Computed values

When orthorhombic vanadium monotelluride (VTe) in Cmcm, #63 (-1.2% uniaxial strain along [100]) is calculated with HSE, the calculated energy gap is 0.37 eV.
When orthorhombic BaSr$_{3}$SeTe$_{3}$ in Amm2, #38 (+1% biaxial strain in the (010) plane) is calculated with mTASK, the directional harmonic mean hole mass ⟨1/m$_{h}$*⟩⁻¹ is 0.537 m₀.
When tetragonal MnFe$_{2}$MgN in P4/mmm, #123 is calculated with r²SCAN (remark: doubtful: it relaxed to a cell whose proportions differ from the given one's by over 8%), the atomic volume is 12.1 Å³/atom.
When trirutile copper(II) tantalate (-4.5% uniaxial strain along [110]) is calculated with PET-OMat-S (machine-learned potential), the E$_{strain}$ is 12.18 meV/atom and the applied uniaxial stress (σ > 0 for tension) is -9.482 GPa.
When tetragonal LaNiGa$_{3}$ in I4mm, #107 (+1.5% uniaxial strain along [001], other dimensions held) is calculated with GGA-PBEsol, the near-Fermi-level density of states (DOS, window half-width ≈ 0.2 eV) is 0.505 states/eV per atom, the E$_{strain}$ is 1.630 meV/atom and the applied uniaxial stress (σ > 0 for tension) is 2.131 GPa.
When rhombohedral Bi$_{4}$SeS$_{2}$ in R$\bar{3}$m, #166 is calculated with rVV10, the atomic volume is 30.2 Å³/atom.
We ran DFT-LDA on orthorhombic La$_{4}$Pt$_{3}$Au in Pmm2, #25 and found that its near-Fermi-level density of states (DOS, window half-width ≈ 0.2 eV) is 0.755 states/eV per atom.
We ran GGA-PBEsol on trigonal Au$_{2}$SnBi in P3m1, #156 and found that its ΔE$_{f}$ is -0.12 eV atom⁻¹.
We ran rev-vdW-DF2 on Mg3CdSn2Se6 in P4mm and found that its atomic volume is 27.4 Å³/atom.
We ran r²SCAN on orthorhombic In$_{3}$Ga$_{2}$AsSb$_{4}$ in Imm2, #44 and found that its ΔE$_{f}$ is -0.24 eV atom⁻¹.
When In4Al3P5Bi2 in R3m is calculated with GGA-PBEsol, the near-Fermi-level density of states (DOS, window half-width ≈ 0.4 eV) is 0.334 states/eV per atom.
When rhombohedral Ti$_{2}$RuAl$_{2}$ in R3m, #160 is calculated with GGA-PBEsol (remark: doubtful), the c is 32.39 Å.
When RhSbS in Pmn21 (on the lattice of RhAsS) is calculated with r²SCAN, the calculated lowest direct band-gap energy E$_{dir}$ is 0.929 eV.
We ran HSE12s on BaCuGa2 in Cmcm and found that its near-Fermi-level density of states (DOS, window half-width ≈ 0.2 eV) is 0.357 states/eV per atom.
When PbSnO3 in R-3 (at 6 GPa) is calculated with HSE, the calculated lowest direct band-gap energy E$_{dir}$ is 3.955 eV. In the lab, PbSnO3 (Fd-3m) at ambient pressure shows a band gap of 2.8 eV (powder, UV-vis diffuse reflectance).
When hexagonal NbCrP in P$\bar{6}$2m, #189 is calculated with TM, the near-Fermi-level density of states (DOS, window half-width ≈ 0.2 eV) is 0.749 states/eV per atom and the largest local spin magnetic moment μ$_{spin}$ is 0.000 μ_B.
When Pb2SnO4 in I4/mmm (at 3 GPa) is calculated with r²SCAN, the directional harmonic mean hole mass ⟨1/m$_{h}$*⟩⁻¹ is 0.673 m₀ and the median energy of optical transitions is 6.087 eV.
When KLaO2 in P63/mmc (on the lattice of KYO2) is calculated with r²SCAN (remark: doubtful), the directional harmonic mean hole mass ⟨1/m$_{h}$*⟩⁻¹ is 1.436 m₀.
When cubic Cr$_{6}$IrRh in Pm$\bar{3}$, #200 (+2% biaxial strain in the (001) plane, other dimensions held) is calculated with v2-sregTM, the near-Fermi-level density of states (DOS, window half-width ≈ 0.2 eV) is 1.605 states/eV per atom.
We ran HSE06+D3 on monoclinic C$_{2}$H$_{8}$FN$_{4}$O$_{4}$P in Cc, #9 (-0.8% uniaxial strain along [001]) and found that its atomic volume is 9.2 Å³/atom. As measured, unstrained C2H8FN4O4P (Cc) has a volume of 9.40 Å³/atom (120 K, diffraction).
We ran HSE on orthorhombic Cs$_{4}$Au$_{2}$PBi in Amm2, #38 (on the lattice of Cs4Ag2PBi) and found that its calculated energy gap is 1.54 eV.
We ran mBJ on scheelite-type zirconium germanate (+2.25% shear strain between [100] and [001]) (remark: doubtful) and found that its electron effective mass m* is 1.65 m₀.
We ran mBJ on TlPbGeO3F in P-6m2 and found that its electron effective mass m* is 1.15 m₀.
We ran r²SCAN on tetragonal Fr$_{2}$NiH$_{4}$ in I4/mmm, #139 (at 4.5 GPa) and found that its median energy of optical transitions is 7.642 eV.
We ran M06-2X on trigonal Ba$_{3}$Ga$_{3}$Si$_{2}$SbO$_{14}$ in P321, #150 and found that its calculated energy gap is 8.56 eV.
We ran GGA-PBEsol on orthorhombic KLaTi$_{2}$O$_{6}$ in Amm2, #38 (on the lattice of KLaHf2O6) and found that its mean NN distance is 2.042 Å and its average of the 6 shortest interatomic distances from the Ti site is 2.064 Å.
We ran DFT-LDA on Mn3Pt4Cu in P4/mmm (remark: not the ground state; doubtful: it includes the strain energy of another functional's geometry) and found that its ΔE$_{f}$ is -0.05 eV atom⁻¹.
We ran r²SCAN on monoclinic Zn6STeSe4 in #12 and found that its ΔE$_{f}$ is -0.48 eV atom⁻¹.
When Al6C3N2 in R-3m (+0.5% uniaxial strain along [1-100]) is calculated with GAM, the atomic volume is 11.2 Å³/atom. When unstrained Al6C3N2 (R-3m) is measured, the volume is 11.08 Å³/atom (diffraction).
When cubic VNi$_{7}$ in Fm$\bar{3}$m, #225 (+3% biaxial strain in the (001) plane, other dimensions held) is calculated with r²SCAN (remark: doubtful), the near-Fermi-level density of states (DOS, window half-width ≈ 0.2 eV) is 1.018 states/eV per atom, the spin polarisation in the vicinity of the Fermi level is -82.04 % and the largest local spin magnetic moment μ$_{spin}$ is 1.018 μ_B.
When triclinic C$_{22}$H$_{24}$Te$_{4}$ in P$\bar{1}$, #2 is calculated with r2SCAN+D3(BJ), the atomic volume is 11.3 Å³/atom.
When monoclinic Mg$_{3}$AsCl$_{3}$ in Pm, #6 is calculated with r²SCAN, the ΔE$_{f}$ is -1.54 eV atom⁻¹.